According to r2SCAN+SOC, Ba2PdCuP2 (space group Amm2) has an atomic volume of 23.9 A^3/atom.
At the HSE06 hybrid DFT level, RuMo₂TiN₂ (space group Imm2, orthorhombic) shows an atomic volume of 11.5 A^3/atom.
According to r2SCAN meta-GGA, MgBa₄Te₅ (space group R3̄m, rhombohedral) has an atomic volume of 40.1 A^3/atom.
At the MACE-MPA-0 (machine-learned potential) level, PtCu₃ (space group Pmm2, orthorhombic) shows an atomic volume of 13.1 A^3/atom.
At the HSE06+D3 level, SBr (space group Aea2) (at 4 GPa) shows an atomic volume of 24.1 A^3/atom. In the lab, SBr (Aea2) at ambient pressure shows a volume of 30.02 Å³/atom (diffraction).
At the HSE06 hybrid DFT level, Sn₂MoHfS₈ (space group C2/m, monoclinic) (-0.75% (010) biaxial strain) shows an atomic volume of 22.9 A^3/atom.
At the r2SCAN+rVV10 level, AgPdO₂ (space group P6₃/mmc, hexagonal) shows an atomic volume of 13.3 A^3/atom.
At the DFT-LDA level, GaPS2Se2 (space group C2) shows an atomic volume of 22.6 A^3/atom.